Calculated properties

When orthorhombic PbSi<sub>3</sub>CGe<sub>3</sub> (Amm2, orthorhombic) (+1.5% (010) biaxial strain) is calculated with DFT (r2SCAN), the density of states within about 0.2 eV of the Fermi level is 0.242 states/eV per atom, the energy relative to the unstrained cell is 2.511 meV/atom and the mean in-plane stress, positive in tension is 1.458 GPa.
When orthorhombic TiIrAuCu (Pmmm, orthorhombic) is calculated with hybrid DFT (HSE06), the density of states within about 0.2 eV of the Fermi level is 0.610 states/eV per atom and the mean Fermi velocity is 3.615 10⁵ m/s.
We ran optB88-vdW on tetragonal NbGe<sub>2</sub> (niobium digermanide) (I4/mmm, tetragonal) and found that its lowest optical phonon at the zone centre (negative if imaginary) is 137.6 cm⁻¹.
When trigonal GaIn<sub>3</sub>As<sub>3</sub>Sb (P3m1, trigonal) is calculated with hybrid DFT (HSE06), the calculated band gap is 0.0 eV.
When TiZnGa2 (C2/m) is calculated with DFT-LDA, the density of states within about 0.4 eV of the Fermi level is 0.319 states/eV per atom.
When tetragonal Co<sub>4</sub>Zn (I4/m, tetragonal) (external pressure of 4 GPa) is calculated with LDA (VWN), the calculated band gap is 0.0 eV.
We ran TASK on monoclinic MgCd<sub>2</sub>STe<sub>2</sub> (C2, monoclinic) and found that its hole mass (harmonic mean over directions) is 0.504 m_e.
When monoclinic Cs<sub>2</sub>YSbTe<sub>4</sub> (P2/m, monoclinic) is calculated with DFT (r2SCAN), the density is 5.127 g/cm³, the mean distance to the nearest neighbour is 3.291 Å, the lattice constant a is 7.919 Å, the lattice constant b is 4.542 Å, the lattice constant c is 9.259 Å and the β of the conventional cell is 106.3 °.
We ran DFT (PBEsol) on Sr6Bi3IBr2 (C2/m) (+1.5% biaxial strain in the (001) plane) and found that its volume is 38 Å³ per atom.
We ran DFT (PBEsol) on Na2MgI4 (I4/mmm) and found that its volume is 37 Å³ per atom.
We ran PET-OMat-S (machine-learned potential) on NiPt2Au9 (C2/m) (remark: without LO-TO splitting) and found that its highest zone-center phonon is 170 cm⁻¹.
We ran DFT-LDA on monoclinic BaSrPb<sub>4</sub>As<sub>4</sub> (P2/m, monoclinic) and found that its formation energy is -0.6 eV per atom.
When LuAlBr4Cl2 (C2) is calculated with r²SCAN+D3(BJ), the formation energy is -2.0 eV per atom.
We ran SevenNet-l3i5 (machine-learned potential) on rhombohedral KB<sub>2</sub>BiO<sub>6</sub> (R-3, rhombohedral) and found that its volume is 14 Å³ per atom.
We ran GLLB-SC on cubic ordered Mg<sub>0.75</sub>Zn<sub>0.25</sub>Se (P-43m, cubic) and found that its hole mass (harmonic mean over directions) is 0.530 m_e.
We ran HISS on tetragonal La<sub>2</sub>PtCuC (P4/mmm, tetragonal) (using the La<sub>2</sub>CoCuC cell parameters) and found that its density of states within about 0.2 eV of the Fermi level is 0.550 states/eV per atom.
We ran DFT (PBEsol) on half-Heusler ZrIrSb and found that its calculated smallest direct gap is 1.804 eV. Experimentally, it has a smallest direct gap of 1.9 eV (powder, diffuse reflectance).
When tetragonal LaRh<sub>2</sub>NiB (P4/mmm, tetragonal) is calculated with HSE12, the calculated band gap is 0.0 eV.
When Ta2Ni3Ir (R-3m) is calculated with DFT (PBEsol), the volume is 13 Å³ per atom.
When alpha-cristobalite SiO2 (P41212) is calculated with DFT (PBEsol), the volume is 15 Å³ per atom. As measured, SiO2 (P41212) has a volume of 14.40 Å³/atom (338 K, diffraction).
When orthorhombic ordered Ta<sub>0.5</sub>Nb<sub>0.5</sub>P (Pmm2, orthorhombic) (+1.5% (010) biaxial strain, out-of-plane dimension fixed) is calculated with HSE12s, the density of states within about 0.2 eV of the Fermi level is 0.082 states/eV per atom, the energy relative to the unstrained cell is 10.34 meV/atom and the mean in-plane stress, positive in tension is 6.860 GPa.
We ran PBEsol+D3 on rhombohedral CdIn<sub>2</sub>SnO<sub>6</sub> (R-3, rhombohedral) and found that its formation energy is -1.5 eV per atom.
When hexagonal Co<sub>6</sub>ZnGaSn<sub>4</sub> (P6/mmm, hexagonal) (using the Co<sub>6</sub>ZnGaGe<sub>4</sub> cell parameters) is calculated with DFT (PBEsol), the mean distance to the nearest neighbour is 2.390 Å and the mean distance from the Sn site to its 6 nearest neighbours is 2.372 Å.
When ZrGe2O6 (P-31m) (+6.75% shear strain between [11-20] and [0001]) is calculated with DFT (PBEsol), the static dielectric constant is 27.
We ran DFT (PBEsol) on B3N2P (I-4m2) (remark: doubtful) and found that its hole mass (harmonic mean over directions) is 0.272 m_e.
We ran DFT (PBEsol) on orthorhombic Hf<sub>3</sub>VSi<sub>4</sub> (Pmmm, orthorhombic) and found that its density of states within about 0.2 eV of the Fermi level is 0.564 states/eV per atom.
We ran DSH on monoclinic CaYCuS<sub>3</sub> (C2/m, monoclinic) and found that its calculated smallest direct gap is 2.311 eV.
We ran SCAN0 on trigonal KAlO<sub>2</sub> (potassium aluminate) (P-3m1, trigonal) and found that its calculated smallest direct gap is 7.485 eV.
We ran DFT-LDA on tetragonal TaW<sub>4</sub> (I4/mmm, tetragonal) and found that its calculated band gap is 0.0 eV.
We ran hybrid DFT (HSE06) on monoclinic Hf<sub>2</sub>Mo<sub>2</sub>SSe<sub>5</sub>Te<sub>2</sub> (Pm, monoclinic) and found that its calculated band gap is 0.0 eV.
When tetragonal CaTi<sub>2</sub>Ga<sub>4</sub> (I4/mmm, tetragonal) is calculated with DFT (PBEsol) (remark: without LO-TO splitting), the highest zone-center phonon is 270 cm⁻¹.
When cubic ZrFe<sub>4</sub>Pd (F-43m, cubic) is calculated with DFT (r2SCAN), the density of states within about 0.2 eV of the Fermi level is 0.753 states/eV per atom, the spin polarisation near the Fermi level is -66.76 % and the largest spin moment on one atom is 2.667 μB.